{"formula": "LaGeO2Br", "sg": "I4mm", "xc": "SevenNet-l3i5+D3(BJ) (machine-learned potential)", "V/N [A^3/atom]": 19.5}
{"formula": "InGaAs2", "sg": "R-3m", "xc": "HSE", "average DOS within approximately ±0.2 eV of the Fermi level [states/eV per atom]": 0.464, "avg. Fermi velocity vF [10⁵ m/s]": 8.514}
{"formula": "Mg2ZrSnO6", "sg": "R3", "xc": "GGA-PBEsol", "elastic constant C33 [GPa]": 251.5, "elastic constant C44 [GPa]": 92.72, "Poisson's ratio (Voigt–Reuss–Hill average)": 0.271, "longitudinal wave speed cL in a polycrystal [km s⁻¹]": 7.351, "transverse acoustic velocity vT in polycrystalline form [km s⁻¹]": 4.118, "Debye temperature from elastic wave velocities [K]": 607.5}
{"formula": "Mg8SSe7", "sg": "P3m1", "xc": "MS1", "remark": "doubtful: it includes the strain energy of another functional's geometry", "formation energy from the elements [eV/atom]": -1.39}
{"formula": "Ta4CoCu3Al4", "sg": "Amm2", "case": "at 15 GPa", "xc": "r²SCAN", "maximum first-shell bond length around cobalt [Å]": 2.834, "ΔV/V [%]": -6.652}
{"formula": "Co3Pd", "sg": "P-6m2", "case": "no spin", "xc": "GGA-PBEsol", "average DOS within approximately ±0.2 eV of the Fermi level [states/eV per atom]": 3.074, "avg. Fermi velocity vF [10⁵ m/s]": 1.606}
{"formula": "Sc2GeO5", "sg": "C2/c", "case": "-1% uniaxial strain along [010]", "xc": "rigid-ion Morse (force field)", "V/N [A^3/atom]": 12.6, "measured": "unstrained Sc2GeO5 (C2/c): volume 12.69 Å³/atom (diffraction)"}
{"formula": "Ba3SrGe2O8", "sg": "Amm2", "case": "+3% shear strain between [100] and [010]", "xc": "mBJ", "computed minimum direct energy gap [eV]": 4.254}
{"formula": "Cd7HgS6Se2", "sg": "P3m1", "xc": "SevenNet-0 (machine-learned potential)", "elastic constant C44 [GPa]": 11.45, "Poisson's ratio (Voigt–Reuss–Hill average)": 0.375, "longitudinal wave speed cL in a polycrystal [km s⁻¹]": 3.602, "transverse acoustic velocity vT in polycrystalline form [km s⁻¹]": 1.611, "Debye temperature from elastic wave velocities [K]": 179.8}
{"formula": "Fe3C", "sg": "R-3c", "case": "spins parallel", "xc": "r²SCAN", "total magnetic moment per atom [μ_B/atom]": 1.75, "measured": "Fe3C (cementite, Pnma): saturation moment per atom 1.2 μB (291 K, average per Fe atom at 18 C)"}
{"formula": "NiO", "sg": "Fm-3m", "case": "+1.6% biaxial strain in the (001) plane", "xc": "SevenNet-0 (machine-learned potential)", "remark": "not the ground state", "lowest zone-center optical phonon frequency (negative if imaginary) [1/cm]": 247.1}
{"formula": "In3AuAl3Ge2", "sg": "P-62m", "xc": "r²SCAN", "formation energy from the elements [eV/atom]": 0.00}
{"formula": "Sc2MnAgC", "sg": "P4/mmm", "case": "+2.25% shear strain between [001] and [110]", "xc": "revTPSS", "total magnetic moment per atom [μ_B/atom]": 0.00}
{"formula": "Mg3RhO6", "sg": "R-3", "xc": "PET-OMat-S (machine-learned potential)", "elastic constant C44 [GPa]": 55.19, "Poisson's ratio (Voigt–Reuss–Hill average)": 0.315, "longitudinal wave speed cL in a polycrystal [km s⁻¹]": 6.993, "transverse acoustic velocity vT in polycrystalline form [km s⁻¹]": 3.637, "Debye temperature from elastic wave velocities [K]": 543.7}
{"formula": "Ti4VIn3", "sg": "I4/mmm", "xc": "r²SCAN", "elastic constant C33 [GPa]": 133.7, "elastic constant C44 [GPa]": 70.13, "Poisson's ratio (Voigt–Reuss–Hill average)": 0.339, "longitudinal wave speed cL in a polycrystal [km s⁻¹]": 5.060, "transverse acoustic velocity vT in polycrystalline form [km s⁻¹]": 2.495, "Debye temperature from elastic wave velocities [K]": 318.9}
{"formula": "WSSe", "sg": "Cm", "xc": "r²SCAN+D3(BJ)", "computed minimum direct energy gap [eV]": 1.681, "measured": "WSSe (alloy, P63/mmc): optical gap 1.77 eV (1 layer, micro-photoluminescence peak)"}
{"formula": "HfTiNbGa", "sg": "P4mm", "case": "on the lattice of HfTiNbSn", "xc": "r²SCAN", "elastic constant C13 [GPa]": 69.07, "elastic constant C33 [GPa]": 133.2, "elastic constant C44 [GPa]": 52.64, "Poisson's ratio (Voigt–Reuss–Hill average)": 0.323, "longitudinal wave speed cL in a polycrystal [km s⁻¹]": 4.024, "transverse acoustic velocity vT in polycrystalline form [km s⁻¹]": 2.059}
{"formula": "C10H4Cl5NO2S", "sg": "P-1", "xc": "PBEsol+D3(BJ)", "computed energy gap [eV]": 2.13}
{"formula": "Al2SSeTe", "sg": "P1", "case": "P1 order with 52% unlike pairs", "xc": "PET-OMat-S (machine-learned potential)", "V/N [A^3/atom]": 27.4}
{"formula": "MnCrB4", "sg": "P6/mmm", "xc": "optB86b-vdW", "total magnetic moment per atom [μ_B/atom]": 0.40}
{"formula": "La2FeIn", "sg": "P4/mmm", "xc": "r²SCAN", "remark": "doubtful: it relaxed to a cell whose proportions differ from the given one's by over 8%", "total magnetic moment per atom [μ_B/atom]": 0.43}
{"formula": "Mg2SnTe4", "sg": "I-42m", "xc": "GGA-PBEsol", "elastic constant C13 [GPa]": 20.59, "elastic constant C33 [GPa]": 33.27, "elastic constant C44 [GPa]": 16.52, "Poisson's ratio (Voigt–Reuss–Hill average)": 0.299, "longitudinal wave speed cL in a polycrystal [km s⁻¹]": 2.637, "transverse acoustic velocity vT in polycrystalline form [km s⁻¹]": 1.412}
{"formula": "K2CuAuBr6", "sg": "I4/mmm", "xc": "HSE", "absorption edge at α = 10 μm⁻¹ [eV]": 0.840, "n(589 nm)": 1.244, "imaginary part of the refractive index at 589 nm": 1.544, "n(193 nm)": 1.848, "imaginary part of the refractive index at 193 nm": 0.355}
{"formula": "zinc-blende TiC", "xc": "PET-MAD-S 1.6 (machine-learned potential)", "formation energy from the elements [eV/atom]": -0.35, "measured": "TiC (Fm-3m): formation enthalpy -44.1 kcal/mol (298 K, composition TiC0.996, corrected with newer TiO2 formation heat, combustion calorimetry)"}